Q: What does r2SCAN+rVV10 give for hexagonal CuH (space group P6₃mc)?
A: The bulk modulus is 124 GPa.
In experiments on it, the bulk modulus is 72.5 GPa (298 K, DAC XRD compression).

Task: estimate the PBEsol result for orthorhombic Cs₄GeP₄Se₁₂ (space group Pca2₁) (remark: it relaxed far from the starting structure).
Answer: lattice constant a 14.739 Å, lattice constant b 7.409 Å and lattice constant c 24.521 Å
In experiments on it, a = 14.327, b = 7.62, c = 24.63 Å (293 K, diffraction, on the paper's own axes).

Q: What does HSE06 with spin-orbit coupling give for alpha-Bi₂Te₃ (using the r2SCAN-rVV10 relaxed structure)?
A: The calculated band gap is 0.09 eV.
In experiments on it, the band gap is 0.15 eV (tellurobismuthite).

Task: estimate the r2SCAN result for orthorhombic Ba₂GdInSe₅ (space group Cmc2₁).
Answer: energy of formation -1.92 eV per atom

Task: estimate the rev-vdW-DF2 result for CdSiP2 (space group I-42d).
Answer: lattice constant a 5.692 Å and lattice constant c 10.541 Å
In the lab, it shows a = 5.678, c = 10.431 Å (chalcopyrite, 298 K).

Q: What does RPBE give for hexagonal Li₃N (space group P6/mmm)?
A: The energy of formation is -0.28 eV per atom.
As measured, it has a formation enthalpy of -0.42639 eV/atom (298 K).

Q: What does vdW-DF-cx give for Zn2MoO4(TeO3) (space group P21)?
A: The volume is 14.0 Å³ per atom.
Experiment gives Zn2MoO4(TeO3) (P21) a volume of 14.14 Å³/atom (293 K, diffraction).

Task: estimate the vdW-DF-cx result for wurtzite GaN (space group P63mc).
Answer: calculated least direct gap 1.84 eV
In experiments on it, the band gap is 3.4 eV (wurtzite, optical).

Q: What does rev-vdW-DF2 give for Os (space group P63/mmc)?
A: The longitudinal speed of sound is 5.87 km/s, the transverse speed of sound is 3.46 km/s and the Debye temperature is 472 K.
Experimentally, Os (P63/mmc) has a longitudinal speed of sound of 5750 m/s (polycrystal, 293 K), a transverse speed of sound of 3340 m/s (hcp) and a Debye temperature of 500 K (hexagonal).

Q: What does PBE0 give for rock-salt ZrN (space group Fm-3m)?
A: The bulk modulus is 276 GPa.
As measured, it has a bulk modulus of 248 GPa.

Task: estimate the r2SCAN0 result for CrB-type PdZr.
Answer: volume 18.8 Å³ per atom

Q: What does optB88-vdW give for AlC₃Ta₄ MAX phase (remark: without LO-TO splitting)?
A: The top optical phonon is 702 cm⁻¹.
Measurements on it find a highest zone-centre phonon of 685 cm⁻¹ (α, highest Raman-active mode, E1g, Raman spectroscopy).

Q: What does PBE0 give for scheelite O₄SrW (space group I4₁/a) (remark: the highest of several in any direction)?
A: The LO phonon at Γ is 922 cm⁻¹.

Task: estimate the r2SCAN0 result for scheelite-type INaO₄.
Answer: energy of formation -0.61 eV per atom
In experiments on INaO4 (I41/a), the formation enthalpy is -0.741 eV/atom (298 K).

Task: estimate the revTPSS result for rock-salt INa.
Answer: TO phonon at Γ 114 cm⁻¹
Experiment gives it a zone-centre TO phonon of 116 cm⁻¹ (NaCl type, infrared absorption).

Q: What does r2SCAN give for cubic CeO₂?
A: The highest phonon at Γ with LO-TO splitting is 541 cm⁻¹ and the LO phonon at Γ is 541 cm⁻¹.
In experiments on it, the zone-centre LO phonon is 585 cm⁻¹ (fluorite).